First-principles data

Crystal, Space group, System, Method, Result, measured
Ba2OClF, "Cmme, #67", -, r²SCAN+rVV10, magnetization M 0.00 μB/atom, -
Mg4SiTe2, P3m1, -, HSE06 hybrid DFT, theoretical electronic band gap 1.43 eV, -
AlZn2RbAs2Se, "P4_2/mmc, #131", -, r²SCAN+rVV10, magnetization M 0.00 μB/atom, -
ZrNb2B6, P6/mmm, -, r2SCAN meta-GGA, crystal density 6.60 g/cm^3; E_compound − E_competing phases 0 meV atom⁻¹; cohesive energy 7.05 eV per atom; total DOS at the Fermi energy 0.23 per eV per atom, -
Sr2Mn2OSe2F2, I4/mmm, -, r2SCAN meta-GGA, formation energy -2.58 eV per atom, -
LiNaGeS3, "P3_1, #144", -, r²SCAN+rVV10, theoretical minimum direct band gap 2.82 eV, -
ZrI3, P-62c, -, r²SCAN+D4, formation energy -1.08 eV per atom, "ZrI3 (phase not stated): formation enthalpy -397.48 kJ/mol, or -1.0299 eV/atom (298 K)"
MnOs, Pnma, "double counting: fixed, kelvin: 600", "PBEsol+DMFT at 600 K with a fixed double counting, paramagnetic", "charge gap of the paramagnetic DMFT solution 0.0 eV; m*/m_band (DMFT) 1.9; coefficient of the T-linear electronic heat capacity per formula unit in DMFT 9.8 mJ/(mol K²); maximum persistent local moment μ_loc (one Cartesian component, paramagnetic DMFT) 1.0 μB; maximum root-mean-square z component of the instantaneous local moment in DMFT 2.36 μB", -
Ba2SrTeO6, R-3, -, r2SCAN meta-GGA, magnetization M 0.00 μB/atom, -
Pt5Gd, "P6/mmm, #191", -, DFT (PBE), volume per atom 18.6 A^3/atom, -
Be2VF6, P-1, -, r²SCAN+U, magnetization M 0.00 μB/atom, -
Ta2PdS6, "C2/m, #12", -, DFT (PBEsol), volume per atom 18.0 A^3/atom, volume 19.25 Å³/atom (diffraction)
AlRe2Nb, "Fm-3m, #225", -, r2SCAN meta-GGA, theoretical electronic band gap 0.00 eV, -
PtIrCaB2, "F222, #22", -, r2SCAN meta-GGA, magnetization M 0.00 μB/atom, -
RbF2, I4/mmm, -, r2SCAN meta-GGA, crystal density 3.55 g/cm^3; E_compound − E_competing phases -43 meV atom⁻¹; cohesive energy 2.87 eV per atom, -
CdAu, "P2_13, #198", -, r2SCAN meta-GGA, crystal density 13.30 g/cm^3; E_compound − E_competing phases 33 meV atom⁻¹; cohesive energy 2.43 eV per atom; total DOS at the Fermi energy 0.28 per eV per atom, "CdAu (trigonal, P31m): density 14.02 g/cm³ (298 K, X-ray density, X-ray diffraction)"
Au4Lu, "I4/m, #87", -, DFT (PBE), volume per atom 19.0 A^3/atom, -
MnGdSi, "P4/nmm, #129", -, r2SCAN meta-GGA, formation energy -0.65 eV per atom, -
Nb3Cr3BP2, P-62m, -, r2SCAN meta-GGA, crystal density 7.41 g/cm^3; E_compound − E_competing phases 57 meV atom⁻¹; cohesive energy 5.39 eV per atom; total DOS at the Fermi energy 0.22 per eV per atom, -
RbLiS2O7, P1, no spin, r2SCAN meta-GGA, crystal density 2.64 g/cm^3; cohesive energy 4.31 eV per atom, -
orthorhombic lithium titanium oxyphosphate, -, -, r2SCAN meta-GGA, formation energy -2.84 eV per atom, -
Ga2ZnSiSb4, "I-4, #82", -, HSE06+D3, theoretical electronic band gap 0.73 eV, -
CaGaSn, P63/mmc, -, r2SCAN meta-GGA, formation energy -0.59 eV per atom, -
MoCuKS4, "P4/nbm, #125", -, HSE06 hybrid DFT, theoretical minimum direct band gap 2.06 eV, -